Comparing methods with experiment: Young's modulus

beta-FeB. Calculations give 366 GPa with LDA, 323 GPa with PBE0, 377 GPa with PBEsol, 318 GPa with HSE06, 364 GPa with rVV10, 360 GPa with PET-OMat-S (machine-learned potential), 365 GPa with PBE and 401 GPa with r²SCAN. In the lab it is 343 GPa (298 K), 343.23 GPa (293 K), 600 GPa (orthorhombic) and 350 GPa.

monoclinic Sm2O3. Calculations give 158 GPa with r²SCAN. Measurements give 145 GPa (polycrystal, room-temperature moduli extrapolated linearly to zero porosity).

beta-FeSi2. Calculations give 354 GPa with r²SCAN, 333 GPa with PBEsol, 358 GPa with r2SCAN+rVV10 and 256.8 GPa with MACE-MPA-0 (machine-learned potential). Experiment gives 205 GPa.

CdSb-type ZnSb. Calculations give 57.7 GPa with BLYP, 72.6 GPa with rev-vdW-DF2, 86.4 GPa with PBE0, 70.9 GPa with PBE, 84.1 GPa with HSE06, 87 GPa with r²SCAN, 70.9 GPa with optB88-vdW and 80.1 GPa with PBEsol. Experiment gives 80.6 GPa (single crystal, 300 K, Hill average of ultrasonic elastic constants).

B13C2 (R-3m). Calculations give 331 GPa with HSE06, 375.2 GPa with PBEsol, 399 GPa with r²SCAN and 284.3 GPa with PET-MAD-S 1.6 (machine-learned potential). Measurements give 480 GPa.

orthorhombic La2CuO4. Calculations give 168 GPa with r²SCAN, 177 GPa with r2SCAN+U+rVV10, 174 GPa with r2SCAN+rVV10 and 169 GPa with r2SCAN+U. Measurements give 152 GPa (ceramic, corrected to zero porosity) and 161.1 GPa (ceramic, corrected to zero porosity).

cubic BN. Calculations give 901 GPa with r²SCAN, 852.8 GPa with PBE, 905.3 GPa with LDA, 863 GPa with vdW-DF3-opt2, 923 GPa with HSE06, 713 GPa with MACE-MPA-0 (machine-learned potential), 827.2 GPa with PET-MAD-S 1.6 (machine-learned potential) and 870.9 GPa with PBE+D3. Experiment gives 850 GPa (cubic, polycrystal, bulk, 100 nm indent depth, nanoindentation), 862 GPa (cubic, 298 K) and 900 GPa (cubic, polycrystal, sintered).

rock-salt LiBr (Fm-3m). Calculations give 57.2 GPa with revPBE+D3, 40.11 GPa with PBE, 42.6 GPa with PBE0, 41.9 GPa with BEEF-vdW, 46 GPa with r²SCAN, 54.16 GPa with LDA, 42.3 GPa with HSE06 and 47.04 GPa with PBEsol. Measurements give 37.67 GPa (NaCl structure, polycrystal, 298 K, Voigt-Reuss-Hill average of single-crystal constants, from single-crystal elastic constants).

cubic Ho2O3. Calculations give 183 GPa with r²SCAN and 183 GPa with r2SCAN+rVV10. Experiment gives 175 GPa, 169.4 GPa (polycrystal, sonic resonance) and 172 GPa (ceramic, 298 K, extrapolated to zero porosity).

rutile GeO2 (P42/mnm). Calculations give 357 GPa with LDA, 328 GPa with vdW-DF-cx, 333.7 GPa with PBEsol, 377 GPa with HSE06, 373 GPa with r²SCAN, 305.2 GPa with PBE, 394 GPa with HSEsol and 315 GPa with optB88-vdW. Measurements give 378 GPa (tetragonal, isotropic average).

CaSO4 (Cmcm). Calculations give 67 GPa with r²SCAN, 76 GPa with PBE and 66.86 GPa with PBEsol. Experiment gives 87 GPa (anhydrite).

tetragonal Mo5Si3. Calculations give 344 GPa with r2SCAN+rVV10, 337 GPa with r²SCAN and 334 GPa with PBEsol. Experiment gives 323 GPa.